Calculated properties

## LiNbO3-type NiTiO3
DFT-r2SCAN results
remark: not the ground state
density: 5.125 g/cc
mean distance to the closest neighbouring atom: 1.896 Å
cell parameter a: 5.011 Å
length of lattice vector c: 13.81 Å
average bond length from Ti to its 6 closest atoms: 1.995 Å
experimental value: NiTiO3 (R-3): density 5.097 g/cm³; NiTiO3 (R3c): a = 5.039, c = 13.84 Å (film, high-resolution X-ray diffraction)

## FeNiAs in P-62m, Co substituting for Ni, 1 in 9
DFT-PBEsol results
remark: not the ground state
electronic density of states near the Fermi level (within about 0.4 eV): 0.829 states/eV per atom
spin polarization near the Fermi level: -52.22 %
net spin magnetization integrated over the cell: 13.22 μ_B
maximum local spin moment: 1.729 μ_B

## ilmenite-type ZnGeO3 in R-3, no. 148, substitutional Co on the Zn site (CoZn), x_Co = 25%
DFT-r2SCAN results
net spin magnetization integrated over the cell: 3 μ_B
maximum local spin moment: 2.613 μ_B

## HfMnAs2O8 in I-4m2, no. 119, neutral Mn antisite on the As site (MnAs) (site 2 of 2), cell size N_atoms = 36
DFT-PBEsol results
remark: not the ground state
net spin magnetization integrated over the cell: 17 μ_B
maximum local spin moment: 4.297 μ_B

## AlInSc4N6 in P3m1, no. 156, substitutional Hg on the In site (HgIn), substituted fraction x = 1/4
PET-OMat-S (machine-learned potential) results
substitutional energy: 3.02 eV

## BaSrBiAt in R3m
r²SCAN+D4+SOC results
directionally averaged hole effective mass (harmonic mean): 0.303 mₑ

## (100) GaPtCoTi surface in I-4m2, no. 119, film 3.9 angstroms in thickness
DFT-HSE06 results
remark: doubtful: it includes the strain energy of another functional's geometry
E_surf: 2.21 J/m²

## ScY4As5 in I4/m, no. 87, substitutional Ca on the Sc site (CaSc), substituted fraction x = 1/4
PET-OMAD-S (machine-learned potential) results
substitutional energy: 0.57 eV

## NbTiGe in P4/nmm, no. 129
vdW-DF3-opt2 results
remark: doubtful: it includes the strain energy of another functional's geometry
formation energy per atom: -0.53 eV/atom

## (11-20) BiInAu surface in P63mc, no. 186, film 4.5 angstroms in thickness
rMS-RPBEl results
electronic density of states near the Fermi level (within about 0.2 eV): 0.704 states/eV per atom

## SrCuIn3 in I4mm, La substituting for Sr, 1 in 5
BEEF-vdW results
substitutional energy: -0.26 eV

## double perovskite Ca3TeO6, substitutional P on the O site (PO) (site 2 of 3), substituted fraction x = 1/24
DD-r²SCANH results
calculated electronic gap between occupied and empty levels: 3.108 eV
net spin magnetization integrated over the cell: 1 μ_B
maximum local spin moment: 0.476 μ_B

## V2Nb3C2N3 in P3m1, no. 156, substitutional Ta on the Nb site (Ta_Nb) (site 1 of 3), substituted fraction x = 1/12
DFT-r2SCAN results
cell parameter a: 2.917 Å
length of lattice vector c: 13.87 Å
mean dopant–neighbour distance over the 6 closest atoms: 2.217 Å
relative change in volume per atom: -0.006 %

## Ti2NbVSi4 in Pmmm
LAK results
electronic density of states near the Fermi level (within about 0.4 eV): 0.499 states/eV per atom

## (10-10) GaLa6Sb2 surface in P-62m, no. 189, film 14.7 angstroms in thickness
DFT-HSE06 results
work function Φ: 2.84 eV

## D019 AlTi3, substitutional W on the Ti site (WTi), substituted fraction x = 1/18
DFT-r2SCAN results
substitutional energy: 0.46 eV